First-principles data

BaSrCa2O8 (C2/m) | r2SCAN+D3(BJ) (remark: doubtful: the cell and its end members may not have kept one structure) | energy relative to the composition-weighted average of SrCaO4 and BaCaO4 in their C2/m forms: 10.21 meV per atom
TiMoS2Te2 (P3m1, trigonal) | LDA | density of states N(E) averaged over approximately EF ± 0.2 eV: 0.408 states/eV per atom
lithium hydrogen selenide (LiHSe) (Ama2, orthorhombic) | LDA (remark: without LO-TO splitting) | ω_max(Γ): 2209 1/cm
Nb2WAl (Fm-3m) | r2SCAN-L | V/N: 16.9 Å³ per atom
Pb2HgSeTe2 (Imm2, orthorhombic) | r2SCAN-L (remark: doubtful: it includes the strain energy of another functional's geometry) | E_f: -0.34 eV per atom
InGa4P5 (R3m) | r2SCAN+SOC (remark: doubtful: it includes the strain energy of another functional's geometry) | E_f: -0.47 eV per atom
La6Zn4AlSi (I4/mmm, tetragonal) | SevenNet-l3i5 (machine-learned potential) (remark: without LO-TO splitting) | ω_max(Γ): 209 1/cm
SrMg2In (F-43m) | r2SCAN | polarization-averaged intraband plasma energy: 5.126 eV | product of resistivity and electron mean free path, averaged over directions: 17.45 10⁻¹⁶ Ω m²
LiLaNBr (R3m, rhombohedral) | r2SCAN | calculated band gap: 2.46 eV
CaIrAl3 (I4mm, tetragonal) | r2SCAN | density of states N(E) averaged over approximately EF ± 0.2 eV: 0.510 states/eV per atom | polarization-averaged intraband plasma energy: 5.631 eV | unscreened plasma energy in the basal plane: 5.809 eV | bare c-axis plasma frequency ωp,c: 5.256 eV | product of resistivity and electron mean free path, averaged over directions: 10.62 10⁻¹⁶ Ω m² | ρλ perpendicular to the c-axis: 10.15 10⁻¹⁶ Ω m²
Be4S3O (Amm2) | r2SCAN+rVV10 | V/N: 12.8 Å³ per atom
CaAl2Ge2O8 (P-3, trigonal) | mTASK | electron band mass: 0.54 mₑ
BaPAs (P2_1/m, monoclinic) | r2SCAN+SOC | E_f: -0.90 eV per atom
Li7TaO6 (R3, rhombohedral) | r2SCAN | static dielectric constant: 12.3
ZrGeO4 (I41/a), -1.5% biaxial strain in the (001) plane | PBEsol (remark: without LO-TO splitting) | ω_max(Γ): 789 1/cm [observed: unstrained ZrGeO4 (I41/a): highest zone-centre phonon = 802 cm⁻¹ (powder, Raman spectroscopy)]
NiPt2Fe (P4/mmm, tetragonal) | PBEsol | density of states N(E) averaged over approximately EF ± 0.4 eV: 0.954 states/eV per atom | spin polarisation near the Fermi level: -50.18 % | maximum phonon frequency at Γ (simulation cell): 251.0 1/cm | largest on-site spin moment: 3.170 Bohr magnetons
Nb6C2ON3 (Cm), +1.2% biaxial strain in the (001) plane | SevenNet-l3i5 (machine-learned potential) | elastic strain energy: 4.107 meV per atom | mean in-plane stress σ∥ (positive = tensile): 4.570 GPa
SrPd2As2 (I4/mmm, tetragonal) | PBEsol | V/N: 19.4 Å³ per atom
Ba2CuO2F2 (I4/mmm), +5.4% shear strain between [110] and [001] | HSE06 | softest optical mode frequency at q = 0 (negative if unstable): 81.34 1/cm
LaPtSn2Si (I4mm, tetragonal) | MS1 | density of states N(E) averaged over approximately EF ± 0.2 eV: 0.273 states/eV per atom
Na2LiTaS4 (P-42m, tetragonal), under uniaxial strain of -1% in the [100] direction | HSE06 | c-axis lattice parameter: 6.115 Å | volumetric mass density: 2.081 g/cm^3 | mean nearest-neighbour (NN) spacing: 2.444 Å | shortest Li–neighbor distance in the first coordination shell: 2.502 Å | maximum first-shell Li–neighbour separation r_max: 2.502 Å | mean transverse normal strain: 0.072 %
Ba2MgO3 (Immm, orthorhombic) | HSE06 | volumetric mass density: 5.670 g/cm^3 | mean nearest-neighbour (NN) spacing: 2.389 Å | unit cell dimension a: 3.465 Å | c-axis lattice parameter: 11.24 Å
distrontium cuprate (Sr2CuO3) (Immm, orthorhombic), -1.2% equibiaxial strain in (001) | SevenNet-0 (machine-learned potential) | V/N: 14.7 Å³ per atom [observed: unstrained Sr2CuO3 (Immm): volume = 14.54 Å³/atom (diffraction)]
thortveitite-type In2Ge2O7 (C2/m), +1% biaxial strain in the (001) plane | HSE06 | calculated band gap: 3.80 eV [observed: unstrained In2Ge2O7 (C2/m): band gap = 4.43 eV]
SrIr5 (P6/mmm, hexagonal) | r2SCAN | V/N: 17.8 Å³ per atom
lakargiite (calcium zirconate) | r2SCAN | softest optical mode frequency at q = 0 (negative if unstable): 91.45 1/cm | one-third of the trace of the high-frequency dielectric tensor: 4.264 | isotropically averaged refractive index n(λ → ∞): 2.065 [observed: refractive index = 2.05 (orthorhombic perovskite, at 589 nm, least principal value)]
zinc silicon nitride (ZnSiN2) (R-3m, rhombohedral) | PBEsol+D3(BJ) | calculated band gap: 2.24 eV
ordered Ba0.5Sr0.5Te (R-3m, rhombohedral), uniaxial [11-20] strain of +3%, laterally clamped | SG4 (remark: without LO-TO splitting) | ω_max(Γ): 129 1/cm
K2MoF5 (P4/mmm, tetragonal) | HSE06 (remark: not the ground state) | volumetric mass density: 2.846 g/cm^3 | unit cell dimension a: 6.205 Å
Lu2NbPO8 (P-42m, tetragonal) | r2SCAN+D3(BJ) | calculated band gap: 3.67 eV
Mg2Sn3O8 (C2/m, monoclinic) | HSE06 | calculated band gap: 4.16 eV
ordered Hf1.5Zr0.5N (Amm2, orthorhombic) | r2SCAN | softest optical mode frequency at q = 0 (negative if unstable): 28.06 1/cm